Computed values

Within HLE16, a Te(P) center (site 5 of 8) in ordered In₀.₆₂₅Ga₀.₃₇₅P in No. 8 (sublattice concentration 1/24) is found to have a calculated widest gap near the Fermi level of 0.835 eV and a calculated gap between filled and empty levels of 0.000 eV.
Within SCAN+rVV10, a Hf(Y) center (site 1 of 2) in La₃YO₆ in No. 148 (sublattice concentration 1/4) is found to have a calculated widest gap near the Fermi level of 4.098 eV and a calculated gap between filled and empty levels of 0.000 eV.
Within HSE06, Ga₆P₅Sb in No. 156 is found to have a calculated widest gap near the Fermi level of 0.311 eV and a calculated gap between filled and empty levels of 0.311 eV.
Within HSE06, GaAl5N4P2 in Cm is found to have a calculated widest gap near the Fermi level of 1.188 eV and a calculated gap between filled and empty levels of 1.188 eV.
PbCdSe₂ in No. 160 was studied in LDA, where its calculated widest gap near the Fermi level equals 0.898 eV and its calculated gap between filled and empty levels equals 0.898 eV.
Within HSE06+D3(BJ), a Va(Br)× center (5-fold site) in KSnFBr₂ in No. 11 (cell size N_atoms = 30) is found to have a calculated widest gap near the Fermi level of 1.711 eV, a calculated gap between filled and empty levels of 1.165 eV, a net spin moment of the cell of 1 μB and a largest spin moment on one atom of 0.087 μB.
Within HSE06, a neutral Tl-on-Ta antisite in Fr2TlTaO4 in Imm2 (32-atom cell) is found to have a calculated widest gap near the Fermi level of 1.640 eV, a calculated gap between filled and empty levels of 1.034 eV, a net spin moment of the cell of 2 μB and a largest spin moment on one atom of 0.532 μB.
Measurements on undoped SrY2O4 (Pnma) find a band gap of 6.1 eV (vacuum-ultraviolet reflectance). A Ca(Y) center in SrY₂O₄ in No. 227 (sublattice concentration 1/8) was studied in r2SCANh, where its calculated widest gap near the Fermi level equals 4.638 eV, its calculated gap between filled and empty levels equals 0.000 eV, its net spin moment of the cell equals 1 μB and its largest spin moment on one atom equals 0.149 μB.
Li₂TlBiCl₆ in No. 148 was studied in PBEsol, where its calculated widest gap near the Fermi level equals 3.172 eV and its calculated gap between filled and empty levels equals 3.172 eV.
CdAl₂S₃Se in No. 1 was studied in PBEsol, where its calculated widest gap near the Fermi level equals 2.538 eV and its calculated gap between filled and empty levels equals 2.538 eV.
KSrNb2O6F in Immm was studied in r2SCAN, where its calculated widest gap near the Fermi level equals 2.407 eV and its calculated gap between filled and empty levels equals 2.407 eV.
A Li(Ni) center in La₃NiAlS₇ in No. 173 (sublattice concentration 1/4) was studied in PBEsol (remark: not the ground state; doubtful), where its calculated widest gap near the Fermi level equals 0.771 eV.
Experimentally, undoped SrSnO3 (Pnma) has a band gap of 4.16 eV. A Lu(Sr) center in orthorhombic SrSnO₃ in No. 62 (sublattice concentration 1/8) was studied in LDA, where its calculated widest gap near the Fermi level equals 1.897 eV and its calculated gap between filled and empty levels equals 0.000 eV.
Measurements on undoped MgGeP2 (sphalerite, F-43m) find a band gap of 2.0 eV. A Pd(Ge) center in chalcopyrite MgGeP₂ (sublattice concentration 1/10) was studied in PBEsol, where its calculated widest gap near the Fermi level equals 0.350 eV and its calculated gap between filled and empty levels equals 0.000 eV.
Within HSE06+D3(BJ), a Va(Sc)× center (next to 3 Se and 3 Te) in ScSbSe₂Te in No. 1 (cell size N_atoms = 40) (remark: doubtful) is found to have a calculated widest gap near the Fermi level of 0.496 eV.
A Na(Sr) center (site 3 of 3) in SrSiO₃ in No. 2 (sublattice concentration 1/6) was studied in DD-r2SCANH, where its calculated widest gap near the Fermi level equals 5.692 eV, its calculated gap between filled and empty levels equals 2.215 eV, its net spin moment of the cell equals 1 μB and its largest spin moment on one atom equals 0.630 μB.
Ga₄PAs₂Sb in No. 6 was studied in HSE06, where its calculated widest gap near the Fermi level equals 0.618 eV and its calculated gap between filled and empty levels equals 0.618 eV.
A neutral Cd vacancy (next to 4 S and 2 Se) in Cd3ZnS2Se2 in Amm2 (32-atom cell) was studied in HSE06 (remark: doubtful: the moment doesn't fit the electron count, so bands are partly filled on this k-mesh), where its calculated widest gap near the Fermi level equals 0.374 eV, its calculated gap between filled and empty levels equals 0.000 eV, its net spin moment of the cell equals 1.749 μB and its largest spin moment on one atom equals 0.308 μB.
Ba₂CePtO₆ in No. 225 was studied in HSE06, where its calculated widest gap near the Fermi level equals 3.271 eV and its calculated gap between filled and empty levels equals 3.271 eV.
Cd₃Zn₃SeTe₅ in No. 156 was studied in r2SCAN, where its calculated widest gap near the Fermi level equals 0.757 eV and its calculated gap between filled and empty levels equals 0.757 eV.
Within HSE06, a Te(Cl) center in PbCO₂Cl in No. 12 (sublattice concentration 1/8) is found to have a calculated widest gap near the Fermi level of 2.011 eV, a calculated gap between filled and empty levels of 1.256 eV, a net spin moment of the cell of 1 μB and a largest spin moment on one atom of 0.642 μB.
Within SOGGA, a Sb(Mn) center in Na₂PbMnCl₆ in No. 146 (sublattice concentration 1/4) is found to have a calculated widest gap near the Fermi level of 1.725 eV and a calculated gap between filled and empty levels of 0.000 eV.
Experiment gives undoped PtS (tetragonal, B17, P42/mmc) an optical gap of 0.8 eV (polycrystal). Within HSE06, an Al(Pt) center (site 3 of 3) in PtS in No. 84 (sublattice concentration 1/16) is found to have a calculated widest gap near the Fermi level of 1.124 eV and a calculated gap between filled and empty levels of 0.000 eV.
Within HSE06, Mg₁₅BeC₃₂ in No. 71 is found to have a calculated widest gap near the Fermi level of 3.733 eV and a calculated gap between filled and empty levels of 3.733 eV.
Within HSE06, an As(S) center in ordered MgS₀.₂Se₀.₈ in No. 71 (sublattice concentration 1/7) is found to have a calculated widest gap near the Fermi level of 1.400 eV, a calculated gap between filled and empty levels of 1.003 eV, a net spin moment of the cell of 1 μB and a largest spin moment on one atom of 0.436 μB.
Within HSE06, an In(Ge) center (site 2 of 2) in SnGe₂SiSe₈ in No. 3 (sublattice concentration 1/8) (remark: doubtful: the k-mesh, or the interpolation on it, may be too coarse) is found to have a calculated widest gap near the Fermi level of 2.211 eV.
A Nb(Hf) center in K₂HfPoO₆ in No. 225 (sublattice concentration 1/4) was studied in HSE06 (remark: doubtful), where its calculated widest gap near the Fermi level equals 1.200 eV.
MgCu2SiTe4 in I-42m was studied in DD-r2SCANH+SOC, where its calculated widest gap near the Fermi level equals 1.416 eV and its calculated gap between filled and empty levels equals 1.416 eV.
Within HISS, a Ba(Ca) center in ordered Sr₀.₅Ca₀.₅O₂ in No. 5 (sublattice concentration 1/9) is found to have a calculated widest gap near the Fermi level of 6.257 eV and a calculated gap between filled and empty levels of 6.257 eV.
In experiments on undoped SiC (4H, P63mc), the band gap is 3.3 eV (approximate). A Ti(Si) center (site 1 of 2) in 4H-SiC (2.78% Ti doping) was studied in HSE06, where its calculated widest gap near the Fermi level equals 3.063 eV and its calculated gap between filled and empty levels equals 3.063 eV.
A Zn(Ga) center in K₂LiGaF₆ in No. 225 (sublattice concentration 1/4) was studied in PBEsol, where its calculated widest gap near the Fermi level equals 6.108 eV and its calculated gap between filled and empty levels equals 0.000 eV.
Within LC-ωPBE, a N(O) center (next to 2 Sb and 1 Sc) in ScSbO₄ in No. 15 (sublattice concentration 1/16) is found to have a calculated widest gap near the Fermi level of 8.766 eV, a calculated gap between filled and empty levels of 8.766 eV, a net spin moment of the cell of 1 μB and a largest spin moment on one atom of 0.744 μB.